Relaxed structures from a DFT study of Ce on B's site in BN (P63/mmc)

They can include metastable forms and reference structures, such as a clean host or a free molecule. Learned potentials proposed many of the starting structures, and made any amorphous part.

A periodic cell (B47CeN48, charge +2, net moment 1 μB), relaxed in HSE06 with forces of up to 0.24 eV/Å left:
96
Lattice="3.7508 -6.4965 6.5286 -7.5016 0 6.5286 -5.001 -8.662 0" pbc="T T T"
N -3.623 -8.017 1.327
B -3.747 -5.008 1.449
B -1.293 -0.748 1.372
N -2.515 -5.784 1.542
N -3.752 -3.582 1.494
B -2.506 -2.885 1.514
N -0.003 -1.431 1.483
B -1.258 -5.053 1.622
N -1.256 -3.607 1.594
B -0.004 -2.885 1.593
Ce -4.979 -7.27 2.72
B -3.751 -12.271 4.876
N -5.003 -11.544 4.92
N -2.502 -11.545 4.868
B -7.509 -10.107 4.941
B -2.495 -10.108 4.923
N -8.749 -9.383 4.895
N -1.252 -9.382 4.891
B -8.756 -7.943 4.921
B -1.244 -7.943 4.925
N -0.005 -7.218 4.865
B 0 -5.774 4.877
N -1.254 -5.052 4.923
N 1.247 -5.05 4.851
B -6.252 -3.602 4.934
B -3.752 -3.602 4.947
B -1.252 -3.607 4.918
N -5 -2.888 4.902
N -2.502 -2.885 4.915
B -5.003 -1.442 4.866
B -5.002 -10.113 5.019
N -6.25 -9.375 5.046
N -3.754 -9.374 5.034
N -7.494 -7.22 5.039
N -2.508 -7.219 5.045
B -7.508 -5.77 5.016
B -2.494 -5.768 5.025
N -6.247 -5.055 5.052
N -3.755 -5.055 5.053
B -6.275 -7.951 5.235
B -3.727 -7.952 5.24
B -5.001 -5.746 5.235
N -5.001 -7.216 5.322
N -2.614 -14.486 7.858
B -3.813 -13.723 7.94
B -11.203 -9.434 7.91
N -1.268 -12.137 7.97
B -2.53 -11.492 7.983
N -9.972 -10.145 8.03
N 1.224 -7.956 7.983
B -9.94 -7.236 7.956
B -0.019 -7.219 8.039
N -0.049 -5.775 8.027
N -3.758 -12.271 8.053
N -2.528 -10.065 8.06
B -8.734 -9.399 8.094
B -1.261 -9.37 8.067
N -8.708 -7.951 8.07
N -1.264 -7.933 8.121
B -1.281 -5.052 8.14
B -4.994 -2.909 8.149
N -6.257 -12.272 8.177
B -7.505 -11.553 8.197
B -5.01 -11.547 8.157
N -7.493 -10.113 8.187
N -5.004 -10.104 8.205
B -6.251 -9.384 8.222
B -3.769 -9.36 8.18
N -6.244 -7.94 8.231
N -3.762 -7.925 8.23
B -7.483 -7.217 8.182
B -2.513 -7.21 8.195
N -7.51 -5.772 8.204
N -5.016 -5.767 8.25
N -2.52 -5.774 8.202
B -3.762 -5.054 8.236
B -6.264 -5.045 8.229
N -6.259 -3.606 8.182
N -3.75 -3.62 8.208
B -5.006 -7.207 8.258
N -8.751 -13.714 11.345
B -7.505 -14.435 11.367
N -6.246 -13.715 11.389
B -8.751 -12.274 11.375
B -6.251 -12.272 11.397
N -4.996 -11.551 11.437
N -7.499 -11.55 11.378
B -7.499 -10.108 11.385
B -4.999 -10.105 11.402
N -6.25 -9.385 11.375
N -3.748 -9.387 11.399
B -6.252 -7.94 11.372
B -3.751 -7.94 11.366
N -5.001 -7.219 11.36
N -2.499 -7.219 11.363
B -4.999 -5.772 11.367
